ErOF in P4/nmm
functional: SOGGA
calculated band gap: 0.20 eV

indium gallium aluminum oxide (In₅GaAl₂O₁₂) in P1, (100)-plane biaxial strain: +1%
functional: DFT-HSE06
calculated band gap: 3.36 eV

RhIn2 in Cmc21, +1.5% uniaxial strain along [001]
functional: DFT-HSE06
calculated band gap: 0.00 eV

chalcopyrite BeSiN2 in I-42d, at 7.5 GPa
functional: DSH
calculated band gap: 5.73 eV

magnesia in R3m
functional: DFT-HSE06
calculated band gap: 5.23 eV
experiment: MgO (rocksalt, Fm-3m): band gap = 7.77 eV (300 K)

Si₃P₄ in P31c
functional: DD-r2SCANH
calculated band gap: 1.46 eV

intermetallic Mo₂Cr₃Fe in R3̄m, uniaxial [112̄0] strain of +3%, laterally clamped
functional: DFT-HSE06
calculated band gap: 0.00 eV

In2GaAlSb3As in P1
functional: DFT-HSE06
calculated band gap: 0.78 eV

intermetallic TiPd₂In in P4/mmm
functional: r2SCAN+D3(BJ)-ATM
calculated band gap: 0.00 eV

GaAl3As3Sb in Amm2
functional: DFT-r2SCAN
calculated band gap: 0.54 eV

Hf₄InPC₂ in P6̄m2
functional: DFT-HSE06
calculated band gap: 0.00 eV

intermetallic ZrTa₂Rh₉ in P3̄m1, -2% axial strain in the [112̄0] direction
functional: HSE03
calculated band gap: 0.00 eV

KBiTeSe in R3m
functional: DFT-HSE06
calculated band gap: 1.74 eV

Ca₂SF₂ in P3̄m1, +1.5% shear, axes [0001] and [11̄00]
functional: HSEsol
calculated band gap: 4.66 eV

CdMg3S2Te2 in Pm, +0.75% biaxial strain in the (001) plane
functional: DFT-PBEsol
calculated band gap: 0.92 eV

yttrium scandium indium nitride (YScIn₂N₄) in C2/m, (001)-plane biaxial strain: -1.2%
functional: DFT (LDA)
calculated band gap: 1.86 eV

indium gallium aluminum oxide (InGa₂AlO₆) in R3̄
functional: MS-B86bl
remark: doubtful: the cell isn't fully relaxed
calculated band gap: 2.82 eV

ScVO₂Br₂ in Pmm2
functional: HSE06+D3(BJ)
calculated band gap: 2.50 eV

scandium ruthenium silicide (ScRu₂Si₂) in I4/mmm
functional: PBEsol+DMFT
calculated band gap: 0.00 eV

intermetallic NbW₅V₂ in I4/mmm
functional: DFT-HSE06
calculated band gap: 0.00 eV

gallium niobate in I4̄, cell parameters taken from GaVO₄
functional: DFT-HSE06
calculated band gap: 6.43 eV

Zr₃GeO₈ in I4̄2m, (110)-plane biaxial strain: +2%
functional: DFT-HSE06
calculated band gap: 5.54 eV

GaAl3N4 in R3m, +2% biaxial strain in the (0001) plane
functional: DFT-HSE06
calculated band gap: 4.28 eV
experiment: Al0.75Ga0.25N (alloy, wurtzite, P63mc): band gap = 5.25 eV (film, 300 K, deep-UV photoluminescence)

intermetallic Au₃In₄ in R3̄m
functional: HISS
calculated band gap: 0.00 eV